Computed values

| compound | symmetry | case | theory | atomic volume [Å³/atom] | observed |
|---|---|---|---|---|---|
| ordered ZrSiTe0.5Se0.5 | P4mm, tetragonal | +1% biaxial strain in the (110) plane | DFT-r2SCAN | 21.3 | - |
| NiAs-type SnCu | P63/mmc | -1.2% biaxial strain in the (10-10) plane | PET-OMAD-S (machine-learned potential) | 18.0 | unstrained SnCu (P63/mmc): volume = 19.33 Å³/atom (diffraction) |
| α-Al4SiC4 | - | +1% uniaxial strain along [1-100] | DFT-PBEsol | 11.3 | unstrained Al4SiC4 (P63mc): volume = 11.20 Å³/atom (298 K, diffraction) |
| ordered Ge0.75Sn0.25S0.5Se0.5 | Cmmm, orthorhombic | - | DFT-HSE06 | 22.2 | - |
| ordered HfS1.5Se0.5 | C2/m, monoclinic | - | HSE06+D3(BJ) | 22.4 | - |
| ordered PbSe0.5S1.5 | Pm, monoclinic | - | PET-OMat-S (machine-learned potential) | 29.4 | - |
| CdSe | Fm-3m, cubic | +2% biaxial strain in the (001) plane | r²SCAN+D3(BJ) | 23.2 | unstrained CdSe (P63mc): volume = 28.05 Å³/atom (diffraction) |
| LuScIn4S8 | C2/m, monoclinic | - | SG4 | 23.3 | - |